formula, space group, system, functional, volume [Å^3/atom], measured
rock-salt MgS, -, -, DFT-LDA, 17, volume = 17.61 Å³/atom (diffraction)
TaPt8, I4/mmm, -1.6% uniaxial strain along [100], r2SCAN+D3(BJ)-ATM, 15, -
MgZnSSe, Pmm2, -, r2SCAN+D4, 22, -
Ba2TlVO6, Fm-3m, -, HSE06 hybrid DFT, 14, -
SiH3Br, Cmc2_1, at 1 GPa, DFT-LDA, 14, -
Hf2NbC3, P-3m1, -, BLYP, 13, -
Ga4Al2P5Sb, P3m1, -, GFN1-xTB (tight binding), 23, -
B2 ScZn, Pm-3m, -, MACE-MPA-0 (machine-learned potential), 19, volume = 18.80 Å³/atom (diffraction)